Ge$_3$N$_4$ (trigermanium tetranitride) (I$\bar{4}$3d), Ga at the Ge position, 1-in-12 replacement
functional: PET-OMat-S (machine-learned potential)
energy of substitution: 0.26 eV

AgP$_2$ (silver diphosphide) (P2$_1$/c), neutral interstitial P, phosphorus-rich, 24 atoms/cell
functional: PET-OMat-S (machine-learned potential)
formation energy: 2.08 eV

manganese aluminium boride MAB phase (Cmmm)
functional: MACE-MPA-0 (machine-learned potential)
atomic volume: 9.0 Å3/atom
expt.: volume 9.35 Å³/atom (diffraction)

La$_3$Sc (Imm2), (100) surface, 5.4 Å thick film
functional: AM05
WF: 1.97 eV

Ruddlesden–Popper O$_7$Sr$_3$Ti$_2$ (I4/mmm), La at the Sr position (12-fold site), 1-in-12 replacement
functional: PBEsol+U
remark: doubtful: the moment doesn't fit the electron count, so bands are partly filled on this k-mesh
theoretical largest gap near E$_F$: 2.257 eV
theoretical ε(lowest unoccupied) − ε(highest occupied): 0.000 eV
expt.: undoped O7Sr3Ti2 (I4/mmm): band gap 3.14 eV (powder, UV-visible diffuse reflectance)

HfO$_8$Zr$_3$ (I$\bar{4}$2m)
functional: PET-OMAD-S (machine-learned potential)
mixing energy relative to HfO$_2$ and ZrO$_2$ in the P42/nmc structure: 0.308 meV/atom

Li2MgMn3O8 (R-3m)
functional: HSE03
max. atomic spin moment m$_s$: 2.691 μ_B
expt.: Li2MgMn3O8 (cation-ordered cubic spinel, P4332): ordered moment 3 μB (powder, for Mn, 1.8 K, SQUID magnetisation isotherm up to 7 T)

Si8CGe7 (Amm2), As substituting for Ge (site 2 of 4), 14.3% As
functional: r2SCAN meta-GGA
a-axis lattice constant: 3.888 Å
b: 15.17 Å
length of lattice vector c: 10.62 Å
⟨d$_{NN}$⟩ (dopant site, 4-fold coordination): 2.394 Å
ΔV/V (per-atom volumes): -0.263 %